Simulation summary

GeSi$_{2}$N$_{4}$ (space group Pm), -1% (001) biaxial strain by PBE => V/N 11 Å^3/atom
Cs2PbCdBr6 (space group Pmm2) by PBE => V/N 38 Å^3/atom
wolframite-type ScTaO$_{4}$ by PBE => energy relative to the P$\bar{4}$m2 phase -154.0 meV/atom
Ba$_{3}$ZrTi$_{2}$O$_{9}$ (space group Cmm2), +1.6% (100) biaxial strain by r2SCAN => V/N 14 Å^3/atom
ScCu2GaO4 (space group P2/m), on the lattice of ScCu2InO4 by PBE => lowest zone-center optical phonon frequency (negative if imaginary) 56.94 cm-1
CoAg$_{2}$Cu$_{5}$ (space group P3m1) by PET-OMat-S (machine-learned potential) => V/N 13 Å^3/atom
CdZnSe$_{2}$ (space group P3m1) by LDA => calculated band gap E$_{g}$ 0.7 eV [observed: CdZnSe2 (alloy, F-43m): band gap 2.1 eV (experimental value quoted from Adachi's 2009 compilation)]
2H-CuScO$_{2}$ by PBEsol => θ$_{D}$^el 455.1 K
SrPbZr2O6 (space group P4/mmm) by PBE (remark: doubtful) => CBM effective mass 0.84 m_e
CoSe (space group P6$_{3}$/mmc), uniaxially strained by -3.6% along [0001] by PBE => D(E) averaged from about 0.2 eV below to about 0.2 eV above E$_{F}$ 0.888 states/eV per atom
PdNb$_{2}$Te$_{6}$, two-dimensional (2D) nanosheet, in-plane strain: +0.75%, biaxial by r2SCAN => mean nearest-neighbour distance 2.727 angstrom, height difference Δz between the highest and lowest atoms 4.208 angstrom, shortest Nb–neighbor distance in the first coordination shell 2.826 angstrom, longest Nb bond length in the first coordination shell 2.967 angstrom
Hg$_{2}$AsF (space group P$\bar{6}$m2) by AM05 => D(E) averaged from about 0.2 eV below to about 0.2 eV above E$_{F}$ 0.277 states/eV per atom, mean Fermi speed 5.849 10⁵ m/s